We ran MACE-MPA-0 (machine-learned potential) on MnZrO3 (space group R3c) and found that its lowest zone-center optical phonon frequency (negative if imaginary) is 115.2 cm⁻¹. We ran PBEsol on SnGe6Si (space group Cm) and found that its length of lattice vector a is 15.10 Å, its b-axis length is 4.062 Å, its c-axis lattice parameter is 7.033 Å, its ρ is 5.060 g/cc, its average distance from each atom to its closest neighbor is 2.459 Å and its conventional unit cell angle β is 117.5 deg. When Pb2InNbO6 (space group Amm2) is calculated with HSE06@PBE, the calculated direct band gap is 3.918 eV. Experimentally, unstrained Li4TeO5 (P-1) has a volume of 9.12 Å³/atom (diffraction). We ran MACE-MPA-0 (machine-learned potential) on Li4TeO5 (space group P-1) (ε_biax = -4.5% in the (010) plane) and found that its average volume per atom is 9 Å³ per atom. We ran PBE on CdZn2SSe2 (space group Cm) (-0.5% uniaxial strain along [100]) and found that its length of lattice vector a is 13.50 Å, its b-axis length is 4.067 Å, its c-axis lattice parameter is 5.805 Å, its ρ is 4.977 g/cc, its average distance from each atom to its closest neighbor is 2.438 Å and its minimum first-shell coordination distance d_min of Cd is 2.564 Å. We ran r2SCAN on Cr3AgN (space group P-4m2) and found that its DOS within ~0.4 eV of EF is 0.420 states/eV per atom and its largest on-site spin moment is 2.728 Bohr magnetons. When InAlP2 (space group P-4m2) is calculated with PET-OMat-S (machine-learned potential), the average volume per atom is 23 Å³ per atom. We ran MACE-MPA-0 (machine-learned potential) on TiSnO4 (space group I-4m2) and found that its average volume per atom is 13 Å³ per atom. When WSnS2Se2 (space group P3m1) is calculated with LDA, the DOS within ~0.2 eV of EF is 0.294 states/eV per atom. When ZrAg5Sn2 (space group Pmm2) (-1% biaxial strain in the (100) plane) is calculated with PBEsol, the calculated bandgap energy is 0.0 eV. We ran PET-OMAD-S (machine-learned potential) on MgIr2O4 (space group Fd-3m) (ε_biax = +3% in the (001) plane) and found that its total energy per atom referenced to zero strain is 12.15 meV per atom and its average in-plane normal stress (+ tensile, − compressive) is 5.027 GPa. When Ca2ZnO2Cl2 (space group I4/mmm) (at 10 GPa) is calculated with PBEsol, the reciprocal of the direction-averaged inverse hole effective mass is 0.682 mₑ. When CdMg2Bi2 (space group P-3m1) is calculated with PBEsol, the incompressibility is 41 GPa. When Mg2GeSnO6 (space group Cc) is calculated with MS2, the average electron effective mass is 0.36 mₑ. When InGaSeTe (space group Fmmm) is calculated with PBE (remark: doubtful: it includes the strain energy of another functional's geometry), the formation enthalpy is -0.4 eV per atom. Experiment gives unstrained HfO2 (phase not stated) a density of 10.2 g/cm³. We ran PBE on tetragonal HfO2 (ε_biax = -3% in the (110) plane) and found that its length of lattice vector a is 3.557 Å, its c-axis lattice parameter is 5.072 Å, its ρ is 10.90 g/cc, its average distance from each atom to its closest neighbor is 2.063 Å, its minimum first-shell coordination distance d_min of Hf is 2.063 Å and its longest Hf–X distance (X = first-shell neighbor) is 2.063 Å. We ran PBE on RhAg2Cu2Al5 (space group Cm) (+4.5% shear strain between [001] and [010]) and found that its average distance from each atom to its closest neighbor is 2.526 Å, its minimum first-shell coordination distance d_min of Ag is 2.611 Å and its longest Ag–X distance (X = first-shell neighbor) is 2.932 Å. When a sheet of Al2NCl (+1.5% biaxial strain in its plane) is calculated with HSE06+D3(BJ), the calculated bandgap energy is 3.5 eV. When Hg2ZnSTe2 (space group P3m1) is calculated with Stillinger-Weber (force field) (remark: without LO-TO splitting), the maximum zone-center phonon frequency (no LO-TO splitting) is 394 cm⁻¹. Experiment gives YbTe (Fm-3m) a band gap of 2.0 eV. When YbTe (space group Fm-3m) is calculated with r2SCAN+rVV10 (remark: 4f levels left out), the calculated bandgap energy is 1.7 eV. In the lab, unstrained ZnGeN2 (Pna21) shows a band gap of 3.2 eV. We ran HSE06@PBE on orthorhombic ZnGeN2 (ε_biax = -1.5% in the (001) plane) and found that its calculated direct band gap is 3.227 eV. When Hg4SeTe3 (space group P-43m) is calculated with PBE, the formation enthalpy is -0.2 eV per atom. We ran PBE on a 2D sheet of Sn2SeTe (ε_biax = +2% in plane) (remark: doubtful) and found that its reciprocal of the direction-averaged inverse hole effective mass is 0.092 mₑ. When Mg3ZnO4 (space group P4/mmm) is calculated with PBEsol, the calculated direct band gap is 3.500 eV. Experiment gives Pb2O3 (P21/c) a volume of 15.28 Å³/atom (diffraction). We ran PET-MAD-S 1.6 (machine-learned potential) on Pb2O3 (space group P2_1/c) and found that its average volume per atom is 16 Å³ per atom. We ran PBE on Pb2ZrTiO6 (space group P4/mmm) (remark: doubtful) and found that its average electron effective mass is 0.75 mₑ. We ran TPSS on CuIn (space group P-3m1) (with the lattice vectors of AuIn) and found that its DOS within ~0.2 eV of EF is 0.413 states/eV per atom. We ran HSE06@PBE on GaAlAs2 (space group Cm) (+1.6% uniaxial strain along [100], other dimensions held) and found that its calculated bandgap energy is 1.7 eV. When Ba2ScNbO6 (space group Pmm2) is calculated with PBE, the average electron effective mass is 1.11 mₑ. We ran r2SCANh on In4AsN3 (space group P-43m) (+1.5% strain applied along the [111] axis) (remark: doubtful: the k-mesh, or the interpolation on it, may be too coarse) and found that its calculated bandgap energy is 0.2 eV. When MnSnN2 (space group P3m1) is calculated with rev-vdW-DF2, the average volume per atom is 15 Å³ per atom. When cubic LaAlO3 (space group Pm-3m) is calculated with LAK (remark: doubtful), the reciprocal of the direction-averaged inverse hole effective mass is 0.935 mₑ.